## tungsten germanide (W5Ge3) [P4/mmm, tetragonal]
DFT-r2SCAN results
cell volume per atom: 16.5 Å³/atom

## magnesium mercury telluride (MgHgTe2) [R3m, rhombohedral]
HSEsol results
cell volume per atom: 33.5 Å³/atom

## InMoO4(OH) [P-1, triclinic]
HSE06+D3 results
cell volume per atom: 14.6 Å³/atom

## TlAgMgCdSe4 [P-42c]
DFT-r2SCAN results
cell volume per atom: 28.4 Å³/atom

## KTaSiO5 [P-1, triclinic], without spin polarization
DFT-r2SCAN results
cell volume per atom: 12.5 Å³/atom

## CuSi2O5 [P21/c]
r2SCAN+U+rVV10 results
cell volume per atom: 12.0 Å³/atom

## NbSbO5 [Cc]
DFT-PBEsol results
cell volume per atom: 11.8 Å³/atom

## L10 PdHg
DFT-r2SCAN results
cell volume per atom: 17.5 Å³/atom
experiment: volume = 16.95 Å³/atom (diffraction)